First-principles data

r²SCAN+rVV10 gives Ge<sub>3</sub>In<sub>2</sub>S<sub>6</sub> (R3m) a density of 4.394 g/cm³, a mean distance to the nearest neighbour of 2.516 Å, a lattice constant a of 3.711 Å, a lattice constant c of 60.84 Å and a mean distance from the In site to its 6 nearest neighbours of 2.646 Å.
r²SCAN gives ScCo2In (Fm-3m) a density of 7.918 g/cm³, a mean distance to the nearest neighbour of 2.664 Å, a lattice constant a of 6.152 Å and a mean distance from the Sc site to its 8 nearest neighbours of 2.664 Å.
r²SCAN predicts that BaLu<sub>2</sub>S<sub>4</sub> (Fd-3m) has a density of 5.099 g/cm³, a mean distance to the nearest neighbour of 2.749 Å, a lattice constant a of 11.70 Å and a mean distance from the S site to its 4 nearest neighbours of 2.771 Å. In the lab, BaLu2S4 (CaFe2O4 type, Pnma) shows a density of 5.99 g/cm³ (X-ray density).
r²SCAN predicts that ordered AlSb<sub>0.75</sub>As<sub>0.25</sub> (P2<sub>1</sub>) has a density of 4.468 g/cm³, a mean distance to the nearest neighbour of 2.563 Å, a lattice constant a of 7.413 Å, a lattice constant b of 7.413 Å, a lattice constant c of 7.414 Å and a β of the conventional cell of 90.05 °.
r²SCAN+rVV10 gives Sn<sub>2</sub>TeMoS<sub>8</sub> (P3m1) a density of 4.561 g/cm³, a mean distance to the nearest neighbour of 2.581 Å, a lattice constant a of 3.484 Å, a lattice constant c of 24.84 Å and a mean distance from the Te site to its 6 nearest neighbours of 2.678 Å.
r²SCAN gives NbVMo<sub>2</sub> (Imm2) a density of 8.954 g/cm³, a mean distance to the nearest neighbour of 2.702 Å, a lattice constant a of 3.148 Å, a lattice constant b of 4.413 Å, a lattice constant c of 8.963 Å and a mean distance from the V site to its 8 nearest neighbours of 2.730 Å.
r²SCAN predicts that B20 NiSi (P2<sub>1</sub>3) has a density of 6.476 g/cm³, a mean distance to the nearest neighbour of 2.334 Å, a lattice constant a of 4.465 Å and a mean distance from the Si site to its 13 nearest neighbours of 2.560 Å. Experiment gives NiSi (B31 (MnP type), Pnma) a density of 5.86 g/cm³.
r²SCAN gives ordered Si<sub>0.5</sub>Sn<sub>0.5</sub> (Pnnm) a density of 4.516 g/cm³, a mean distance to the nearest neighbour of 2.469 Å, a lattice constant a of 6.984 Å, a lattice constant b of 7.293 Å, a lattice constant c of 4.239 Å and a mean distance from the Sn site to its first shell of neighbours of 2.601 Å.
HSE06 predicts that YBO<sub>2</sub>S (Cmc2<sub>1</sub>) has a density of 2.947 g/cm³, a mean distance to the nearest neighbour of 1.799 Å, a lattice constant a of 5.354 Å, a lattice constant b of 16.63 Å, a lattice constant c of 4.146 Å and a mean distance from S to its 5 nearest neighbours of 2.840 Å.
r²SCAN predicts that wurtzite-derived Zn<sub>2</sub>PN<sub>3</sub> has a density of 5.400 g/cm³, a mean distance to the nearest neighbour of 1.756 Å, a lattice constant a of 9.329 Å, a lattice constant b of 5.448 Å, a lattice constant c of 4.931 Å and a mean distance from the P site to its 4 nearest neighbours of 1.661 Å. In the lab, it shows a = 9.378, b = 5.477, c = 4.924 Å (powder X-ray diffraction, on the paper's own axes).
r²SCAN predicts that Ge<sub>5</sub>Sn (P-3m1) has a density of 5.373 g/cm³, a mean distance to the nearest neighbour of 2.494 Å, a lattice constant a of 4.109 Å, a lattice constant c of 20.37 Å and a mean distance from the Sn site to its 4 nearest neighbours of 2.596 Å.
r²SCAN gives BaVPO<sub>6</sub> (P312) a density of 4.514 g/cm³, a mean distance to the nearest neighbour of 1.836 Å, a lattice constant a of 4.826 Å, a lattice constant c of 5.748 Å and a mean distance from the P site to its 6 nearest neighbours of 1.712 Å.
rev-vdW-DF2 predicts that SbSeI (P63mc) has a density of 5.481 g/cm³, a mean distance to the nearest neighbour of 2.944 Å, a lattice constant a of 4.133 Å, a lattice constant c of 13.42 Å and a mean distance from the I site to its 3 nearest neighbours of 3.200 Å. In the lab, SbSeI (Pnma) shows a density of 5.88 g/cm³ (298 K, X-ray).
r²SCAN predicts that Zr<sub>4</sub>PdAg<sub>3</sub> (P4/mmm) has a density of 8.555 g/cm³, a mean distance to the nearest neighbour of 2.979 Å, a lattice constant a of 3.031 Å, a lattice constant c of 16.80 Å and a mean distance from the Zr site to its first shell of neighbours of 3.105 Å.
r²SCAN predicts that Al<sub>4</sub>As<sub>3</sub>Bi (P-43m) has a density of 4.503 g/cm³, a mean distance to the nearest neighbour of 2.513 Å, a lattice constant a of 5.845 Å and a mean distance from the Al site to its 4 nearest neighbours of 2.533 Å.
HSE06 gives Ca<sub>2</sub>AlNbO<sub>6</sub> (Fm-3m) a density of 4.383 g/cm³, a mean distance to the nearest neighbour of 2.050 Å, a lattice constant a of 7.655 Å and a mean distance from Ca to its 12 nearest neighbours of 2.707 Å.
r²SCAN gives LaLuNSeF (C2/m) a density of 6.919 g/cm³, a mean distance to the nearest neighbour of 2.409 Å, a lattice constant a of 14.02 Å, a lattice constant b of 3.862 Å, a lattice constant c of 10.08 Å and a β of the conventional cell of 131.5 °.
r²SCAN gives CaNiZn (Imma) a density of 5.314 g/cm³, a mean distance to the nearest neighbour of 2.720 Å, a lattice constant a of 5.334 Å, a lattice constant b of 5.362 Å, a lattice constant c of 7.173 Å and a mean distance from the Zn site to its 12 nearest neighbours of 2.859 Å.
r²SCAN gives Mg<sub>2</sub>CdSc<sub>6</sub>In<sub>3</sub> (C2/m) a density of 4.806 g/cm³, a mean distance to the nearest neighbour of 3.104 Å, a lattice constant a of 10.67 Å, a lattice constant b of 6.487 Å, a lattice constant c of 7.767 Å and a β of the conventional cell of 94.68 °.
PBEsol gives Sm2Rh6BC (Fm-3m) a density of 10.81 g/cm³, a mean distance to the nearest neighbour of 2.239 Å, a lattice constant a of 8.330 Å, a mean distance from C to its 6 nearest neighbours of 2.055 Å and a mean distance from B to its 6 nearest neighbours of 2.110 Å.
r²SCAN predicts that NbMoB2 (Pmc21) has a density of 8.052 g/cm³, a mean distance to the nearest neighbour of 2.106 Å, a lattice constant a of 3.127 Å, a lattice constant b of 4.606 Å, a lattice constant c of 6.027 Å and a mean distance from the Mo site to its 7 nearest neighbours of 2.389 Å.
r²SCAN predicts that In<sub>6</sub>GaSb<sub>7</sub> (R3m) has a density of 5.566 g/cm³, a mean distance to the nearest neighbour of 2.798 Å, a lattice constant a of 4.596 Å, a lattice constant c of 78.83 Å and a mean distance from the Sb site to its 4 nearest neighbours of 2.815 Å.
r²SCAN gives SrCaRh<sub>3</sub>Zn (R3m) a density of 7.567 g/cm³, a mean distance to the nearest neighbour of 2.769 Å, a mean distance from Sr to its 16 nearest neighbours of 3.193 Å and a mean distance from Ca to its 16 nearest neighbours of 3.192 Å.
rVV10 gives Pb4SO3 (Pm) a density of 8.212 g/cm³, a mean distance to the nearest neighbour of 2.329 Å, a lattice constant a of 5.853 Å, a lattice constant b of 5.318 Å, a lattice constant c of 5.913 Å and a β of the conventional cell of 93.11 °.